{"compound": "Y2CeO5", "space_group": "No. 8", "method": "HSE06", "theoretical smallest direct gap [eV]": 3.38}
{"compound": "CdCu2SiSe4", "space_group": "No. 82", "method": "HSEsol", "theoretical smallest direct gap [eV]": 1.71, "volumetric mass density [g/cm³]": 5.50}
{"compound": "AuCsTe", "space_group": "No. 51", "method": "PBE", "theoretical smallest direct gap [eV]": 1.24}
{"compound": "PNH3Cl3", "space_group": "Cmc21", "system": "no spin", "method": "r2SCAN+D4", "theoretical smallest direct gap [eV]": 3.57}
{"compound": "YLiK2P2", "space_group": "No. 115", "method": "r2SCANh", "theoretical smallest direct gap [eV]": 2.97, "volumetric mass density [g/cm³]": 2.43}
{"compound": "NiBa2SbO6", "space_group": "No. 166", "method": "r2SCAN+U", "theoretical smallest direct gap [eV]": 1.81}
{"compound": "TaLaO4", "space_group": "No. 36", "method": "HSE06", "theoretical smallest direct gap [eV]": 5.19, "volumetric mass density [g/cm³]": 7.76, "formation energy ΔEcp relative to the most competing phases [meV per atom]": 7}
{"compound": "Nb2O5", "space_group": "No. 12", "method": "HSE06", "theoretical smallest direct gap [eV]": 4.14, "experiment": "Nb2O5 (orthorhombic, Pbam): band gap = 3.5 eV"}
{"compound": "YLaS3", "space_group": "No. 70", "method": "HSE06", "theoretical smallest direct gap [eV]": 2.93, "experiment": "YLaS3 (P21/m): band gap = 2.0 eV (at an unstated temperature)"}
{"compound": "Al2O2ClF", "space_group": "Pmmn", "method": "r2SCAN+rVV10", "theoretical smallest direct gap [eV]": 5.65}
{"compound": "Cs2Pb3S4", "space_group": "R3", "method": "HSE06", "theoretical smallest direct gap [eV]": 2.84}
{"compound": "CuGeTeO6", "space_group": "C2", "method": "r2SCAN", "theoretical smallest direct gap [eV]": 1.00}
{"compound": "PdBa2O2F2", "space_group": "No. 139", "method": "HSE06", "theoretical smallest direct gap [eV]": 1.66}
{"compound": "Bi2B2O3Te3", "space_group": "No. 150", "method": "r2SCAN+rVV10", "theoretical smallest direct gap [eV]": 1.48}
{"compound": "TiNiN2", "space_group": "No. 166", "method": "r2SCAN+rVV10", "theoretical smallest direct gap [eV]": 1.22}
{"compound": "BiTlS2", "space_group": "No. 166", "method": "HSE06+D3", "theoretical smallest direct gap [eV]": 0.74, "volumetric mass density [g/cm³]": 7.67, "experiment": "band gap = 0.4 eV"}